| formula | space group | system | theory | remark | result | experiment |
|---|---|---|---|---|---|---|
| orthorhombic Cd2Se3Zn | I212121 | - | optPBE-vdW | - | electronic DOS in a window of about ±0.4 eV centered on the Fermi energy 0.097 states/eV per atom; mixing energy relative to ZnSe and CdSe in the P6222 structure 9.719 meV/atom | - |
| rhombohedral BiCrF6 | R-3 | - | PET-OMat-S (machine-learned potential) | doubtful: it relaxed to a cell whose proportions differ from the given one's by over 8% | lowest zone-center optical phonon frequency (negative if imaginary) 84.30 1/cm | - |
| Ca2Au2PBi | P3m1 | at 4 GPa | LDA | - | electronic DOS in a window of about ±0.2 eV centered on the Fermi energy 0.102 states/eV per atom | - |
| CsNa2Bi | Pmmn | at 3 GPa | r²SCAN+SOC | - | atomic volume 30 Å³/atom | - |
| hexagonal CuSiY | P-6m2 | - | r²SCAN | doubtful: it relaxed to a cell whose proportions differ from the given one's by over 8% | atomic volume 19 Å³/atom | CuSiY (P63/mmc): volume 18.49 Å³/atom (diffraction) |
| TaMo2 | P4/mmm | - | SevenNet-0 (machine-learned potential) | - | atomic volume 17 Å³/atom | - |
| tetragonal CHfN3Zr3 | I4mm | - | GGA-PBEsol | - | second-order elastic constant C33 561.8 GPa; second-order elastic constant C44 144.2 GPa; Poisson's ratio νH in the Hill approximation 0.231; vL (polycrystal) 7.500 km/s; transverse acoustic velocity vT in polycrystalline form 4.438 km/s; elastic Debye temperature θD 640.5 K | - |
| orthorhombic Ni5Pb | Cmmm | - | SevenNet-l3i5 (machine-learned potential) | without LO-TO splitting | ω_max(Γ) 250 1/cm | - |
| trigonal Hf2Se8SnZr | P3m1 | +3.6% shear strain between [11-20] and [0001] | HLE16 | - | calculated minimum direct energy gap 1.261 eV | - |
| AlB2-type TiB2 | P6/mmm | - | GGA-PBEsol | - | electronic DOS in a window of about ±0.4 eV centered on the Fermi energy 0.131 states/eV per atom; GH 271.4 GPa; Young's modulus E in the Hill approximation 607.2 GPa; second-order elastic constant C11 679.1 GPa; second-order elastic constant C12 71.10 GPa; second-order elastic constant C13 108.1 GPa | shear modulus 259 GPa (ceramic, extrapolated to zero porosity), Young's modulus 583.5 GPa (single crystal, 300 K, rectangular parallelepiped resonance), C11 654.4 GPa (single crystal, 300 K), C12 56.5 GPa (single crystal, 300 K, rectangular parallelepiped resonance), C13 95.25 GPa (single crystal, 300 K) |
| hexagonal close-packed Os | - | - | GGA-PBEsol | - | second-order elastic constant C44 279.0 GPa; frequency of the highest optical mode at Γ in the computed cell 224.1 1/cm; Poisson's ratio νH in the Hill approximation 0.242; vL (polycrystal) 5.987 km/s; transverse acoustic velocity vT in polycrystalline form 3.493 km/s; elastic Debye temperature θD 479.7 K | C44 270 GPa (single crystal), Poisson's ratio 0.25 (hcp), longitudinal speed of sound 5750 m/s (polycrystal, 293 K), transverse speed of sound 3.34 km/s (hcp), Debye temperature 500 K (compiled low-temperature limit) |
| LaSc2Si3 | P4/mmm | - | PET-OMat-S (machine-learned potential) | - | lowest zone-center optical phonon frequency (negative if imaginary) 30.85 1/cm | - |